DFT results

Within harmonic phonons (r2SCAN+U, with PBEsol+U's Born charges), Hf1 O6 Ra2 W1 (space group I4/mmm) is found to have a r2SCAN+U frequency of the lowest zone-center optical mode (imaginary reported as negative) of 96 cm-1, a max. phonon frequency at q = 0 (r2SCAN+U, without NAC) of 771 cm-1, a min ωph(q) over cell-doubling q (r2SCAN+U, < 0 if imaginary) of 64 cm-1, an imaginary soft-mode frequency from r2SCAN with a Hubbard U correction (most negative value, 0 if none) of 0 cm-1, a highest r2SCAN+U phonon frequency of 771 cm-1 and a ⟨ωph⟩ (r2SCAN+U) of 285 cm-1. When Ce2O3 (P-3m1) is measured, the highest zone-centre phonon is 409 cm⁻¹ (powder, Raman spectroscopy). Within harmonic phonons (r2SCAN+U, with PBEsol+U's Born charges), Ce2O3 (space group P-3m1) is found to have a r2SCAN+U frequency of the lowest zone-center optical mode (imaginary reported as negative) of 101 cm-1, a max. phonon frequency at q = 0 (r2SCAN+U, without NAC) of 434 cm-1, a min ωph(q) over cell-doubling q (r2SCAN+U, < 0 if imaginary) of 60 cm-1, an imaginary soft-mode frequency from r2SCAN with a Hubbard U correction (most negative value, 0 if none) of 0 cm-1, a highest r2SCAN+U phonon frequency of 539 cm-1 and a ⟨ωph⟩ (r2SCAN+U) of 253 cm-1. Within r2SCAN+U, harmonic, F8 Na2 U1 (space group I4/mmm) is found to have a r2SCAN+U frequency of the lowest zone-center optical mode (imaginary reported as negative) of -10 cm-1, a max. phonon frequency at q = 0 (r2SCAN+U, without NAC) of 578 cm-1, a min ωph(q) over cell-doubling q (r2SCAN+U, < 0 if imaginary) of 28 cm-1 and a highest r2SCAN+U phonon frequency of 578 cm-1.